{"formula": "KLiHgSe2", "sg": "I-4m2, tetragonal", "xc": "HSE06", "calculated smallest direct gap [eV]": 1.462}
{"formula": "IF3", "sg": "Cmc21", "case": "at 1 GPa", "xc": "DSH", "calculated smallest direct gap [eV]": 4.572}
{"formula": "ordered Ba0.5Ca0.5O", "sg": "P4/mmm, tetragonal", "xc": "HSE06", "calculated smallest direct gap [eV]": 3.528}
{"formula": "GaB4As5", "sg": "Cm, monoclinic", "xc": "HISS", "calculated smallest direct gap [eV]": 1.661, "hole effective mass (harmonic mean over directions) [m_0]": 0.247}
{"formula": "ScInCdSe3", "sg": "Cmcm, orthorhombic", "case": "on the lattice of ScInZnSe3", "xc": "HSE06", "calculated smallest direct gap [eV]": 2.227}
{"formula": "wurtz-stannite Ag2CdSiS4", "case": "+3.6% shear strain between [010] and [100]", "experiment": "unstrained Ag2CdSiS4 (Pmn21): band gap = 2.56 eV (powder, diffuse reflectance)", "xc": "PBE0-1/3", "calculated smallest direct gap [eV]": 3.557, "strain energy [meV per atom]": 1.451, "stress in shear [GPa]": 0.577}
{"formula": "MgCdZn2S4", "sg": "I-42m, tetragonal", "case": "+0.75% uniaxial strain along [110]", "xc": "DD-PBE0", "calculated smallest direct gap [eV]": 3.500}
{"formula": "FrRbAg2Te2", "sg": "P-3m1, trigonal", "xc": "HISS", "calculated smallest direct gap [eV]": 1.536}
{"formula": "Na2YBiTe4", "sg": "P2/m, monoclinic", "case": "+1% biaxial strain in the (100) plane", "xc": "GW (G0W0 from r2SCAN)", "calculated smallest direct gap [eV]": 2.278}
{"formula": "BeCd2ZnTe4", "sg": "R3m", "case": "+2% biaxial strain in the (0001) plane", "xc": "HSE06", "calculated smallest direct gap [eV]": 1.879, "strain energy [meV per atom]": 5.950, "average in-plane stress (σxx + σyy)/2 (tensile > 0) [GPa]": 1.532}
{"formula": "ordered In0.8Al0.2As", "sg": "R3m, rhombohedral", "xc": "HISS", "calculated smallest direct gap [eV]": 1.167, "hole effective mass (harmonic mean over directions) [m_0]": 0.149}
{"formula": "Cd3In2GaP3Se3", "sg": "Cm, monoclinic", "case": "+0.8% biaxial strain in the (010) plane", "xc": "HSE06", "calculated smallest direct gap [eV]": 1.317, "strain energy [meV per atom]": 1.218, "average in-plane stress (σxx + σyy)/2 (tensile > 0) [GPa]": 0.928}
{"formula": "BeSeO4", "sg": "I-4", "xc": "DD-PBE0", "calculated smallest direct gap [eV]": 9.065}
{"formula": "BaCuSi2P3", "sg": "P21/m, monoclinic", "xc": "HSEsol", "calculated smallest direct gap [eV]": 1.772}
{"formula": "SbS2", "sg": "C2/m, monoclinic", "case": "+0.5% biaxial strain in the (001) plane", "xc": "SCAN+rVV10", "calculated smallest direct gap [eV]": 0.983}
{"formula": "Al5N2P3", "sg": "Imm2, orthorhombic", "xc": "HSE06", "calculated smallest direct gap [eV]": 0.695, "hole effective mass (harmonic mean over directions) [m_0]": 0.446}
{"formula": "HgAsP", "sg": "R3m", "xc": "HSE06", "calculated smallest direct gap [eV]": 1.509}
{"formula": "NaInSnF6", "sg": "P312", "xc": "HISS", "calculated smallest direct gap [eV]": 5.151, "hole effective mass (harmonic mean over directions) [m_0]": 1.817, "Hill shear modulus [GPa]": 7.37, "aggregate Young's modulus Y (VRH) [GPa]": 19.82, "stiffness matrix element C11 [GPa]": 39.16, "stiffness matrix element C12 [GPa]": 23.58}
{"formula": "Ga3InAs2Sb2", "sg": "Pmm2, orthorhombic", "xc": "HSEsol", "calculated smallest direct gap [eV]": 0.271}
{"formula": "CuPt-ordered GaAlAs2", "sg": "R3m", "case": "at 1.5 GPa", "xc": "LDA", "calculated smallest direct gap [eV]": 0.944}
{"formula": "half-Heusler LiCdSb", "xc": "vdW-DF3-opt2", "calculated smallest direct gap [eV]": 0.198}
{"formula": "RbYS2", "sg": "P-3m1, trigonal", "case": "on the lattice of RbScS2", "xc": "HSE06", "calculated smallest direct gap [eV]": 3.512}
{"formula": "tetragonal PbTiO3", "sg": "P4mm, tetragonal", "xc": "HSE06", "calculated smallest direct gap [eV]": 3.883}
{"formula": "MgHN", "sg": "Ama2, orthorhombic", "xc": "vdW-DF3-opt1", "calculated smallest direct gap [eV]": 2.620}
{"formula": "Cd4HgSSe4", "sg": "R3m", "xc": "DD-r2SCANH", "calculated smallest direct gap [eV]": 1.151}
{"formula": "RbKAlF5", "sg": "Pmmm, orthorhombic", "xc": "HSE06", "calculated smallest direct gap [eV]": 8.521}
{"formula": "MgZn2O3", "sg": "P3m1, trigonal", "case": "at 5 GPa", "experiment": "MgZn2O3 (alloy, P63mc): band gap = 3.99 eV (film, optical transmission)", "xc": "r²SCAN", "calculated smallest direct gap [eV]": 1.827}
{"formula": "KBiSeTe", "sg": "R3m, rhombohedral", "xc": "HSE06", "calculated smallest direct gap [eV]": 1.970, "hole effective mass (harmonic mean over directions) [m_0]": 1.598}
{"formula": "Ba3Bi2Se6", "sg": "R-3m, rhombohedral", "case": "on the lattice of Sr3Bi2Se6", "xc": "DD-r2SCANH", "calculated smallest direct gap [eV]": 1.213}
{"formula": "half-Heusler ZrCoBi", "case": "+2% uniaxial strain along [110], other dimensions held", "xc": "DSH+SOC", "calculated smallest direct gap [eV]": 1.294}
{"formula": "Au2HgSiS2Se2", "sg": "C2, monoclinic", "case": "on the lattice of Ag2HgSiS2Se2", "xc": "HSE06", "calculated smallest direct gap [eV]": 2.273}
{"formula": "cotunnite HfO2", "sg": "Pnma, orthorhombic", "experiment": "HfO2 (phase not stated): smallest direct gap = 5.9 eV", "xc": "HSEsol", "calculated smallest direct gap [eV]": 4.887}